DFT results

- alpha-YbH₂, -1% [100] uniaxial strain: PBEsol (remark: 4f levels left out) calculated band gap 2.47 eV
- KAgO in I4/mmm: PBE+D4 calculated band gap 1.51 eV
- tin hafnium oxide (SnHf₃O₈) in P3m1, under biaxial strain of -3% in the (101̄0) plane: HSE06@PBE calculated band gap 5.53 eV
- InGa2AlP4 in P-4m2, +3% uniaxial strain along [001]: HSE06@PBE calculated band gap 2.06 eV
- GeBi₂Sb₂Te₇ in P3m1: LAK calculated band gap 0.32 eV
- BiNbO4 in Pnna, +1.5% shear strain between [100] and [010]: r2SCAN calculated band gap 3.48 eV [expt.: unstrained BiNbO4 (Pnna): band gap = 3.08 eV (powder, diffuse reflectance)]
- m-HfO₂, under biaxial strain of -2% in the (001) plane: HSE06@PBE calculated band gap 5.99 eV [expt.: unstrained HfO2 (monoclinic, P21/c): band gap = 6.0 eV (approximate)]
- lead zirconium titanium oxide (Pb₃ZrTi₂O₉) in P4mm, +1.6% [001] uniaxial strain: PBE0 calculated band gap 3.90 eV
- ordered Ga₀.₇₅Al₀.₂₅As in P3m1, uniaxial strain ∥ [0001]: +3.6%, transverse dimensions constant: GW (G₀W₀@PBE) calculated band gap 1.05 eV [expt.: Ga0.75Al0.25As (alloy, F-43m): band gap = 1.81 eV (film, 300 K, direct, reflectivity)]
- Ag₂Cu₂Cl₃Br in Pmm2: LDA+U calculated band gap 0.28 eV
- Cd₂Hg₂S₃Se in P3m1: PBE0 calculated band gap 1.41 eV
- sodium zinc arsenide (NaZnAs) in P4/nmm, cell parameters taken from NaZnSb: PBE+SOC (remark: doubtful: the gap is so narrow that the bands may be crossed or inverted) calculated band gap 0.07 eV